Calculations on thortveitite-type manganese pyrophosphate in C2/m (pressure: 3 GPa) with SevenNet-l3i5 (machine-learned potential) yield an average volume per atom of 11.6 Å³/atom. As measured, Mn2P2O7 (C2/m) at ambient pressure has a volume of 11.45 Å³/atom (diffraction). With LDA, we obtain for CeRuPO in P4/nmm (pressure: 20 GPa) a net magnetization of 0.00 μ_B/atom. Experimentally, CeRuPO (tetragonal ZrCuSiAs type, P4/nmm) at ambient pressure has a saturation moment per atom of 0.3 μB (single crystal, in a saturating field, in the basal plane, magnetization). Calculations on KLaTi2O6 in P4/mmm with GGA-PBE yield a lowest q = 0 optical phonon frequency ν$_{opt}$ (minus sign if imaginary) of -112.6 cm^-1 and a mean electronic dielectric constant ε$_{∞}$ of 6.435. With r²SCAN, we obtain for NbTi5C2N2 in C2 a lattice constant a of 9.107 Å, a b of 5.290 Å, a cell parameter along the c axis of 5.761 Å, a ρ$_{calc}$ of 5.424 g/cm3, an average nearest-neighbor distance of 2.100 Å and a ∠(a, c) of the conventional cell of 122.0 degrees. Calculations on Cs$_{2}$TiWI$_{6}$ in P$\bar{3}$m1 with GGA-PBEsol yield an enthalpy of formation of -0.86 eV atom⁻¹. With PBE0@PBE, we obtain for 2H-WSSe in P6$_{3}$mc a calculated E$_{g}$ of 1.89 eV. In experiments on WSSe (P3m1), the optical gap is 1.89 eV (film, 1 layer, 4 K, reflectance contrast and photoluminescence). Calculations on Ge3Si11 in Imm2 (+1.5% uniaxial strain along [100]) with GGA-PBE yield an orientationally averaged effective hole mass (harmonic average) of 0.198 m_e. With GGA-PBEsol, we obtain for cadmium chloride in Pnnm (remark: without LO-TO splitting) a highest phonon wavenumber at q = 0 (without LO–TO splitting) of 275 cm^-1.